Calculated properties

| crystal | space group | case | method | result | measured |
|---|---|---|---|---|---|
| Li$_4$OBr$_2$ | I4/mmm | Zn-for-Li substitution (Zn$_{Li}$) (10-fold site), 1 out of 36 | DD-RSH-CAM | calculated maximum bandgap in the neighbourhood of the Fermi energy 4.396 eV; calculated highest occupied to lowest unoccupied eigenvalue gap 2.171 eV; total magnetization of the cell 1 Bohr magnetons; largest on-site spin moment 0.174 Bohr magnetons | - |
| ordered Cd$_{0.25}$Zn$_{0.75}$S | Cm | neutral S vacancy defect (Vac$_{S}$) (site 1 of 4), supercell size: 32 atoms | DD-PBE0 | calculated maximum bandgap in the neighbourhood of the Fermi energy 2.396 eV; calculated highest occupied to lowest unoccupied eigenvalue gap 2.396 eV | Cd0.25Zn0.75S (alloy, P63mc): band gap = 3.2 eV (film, optical absorption) |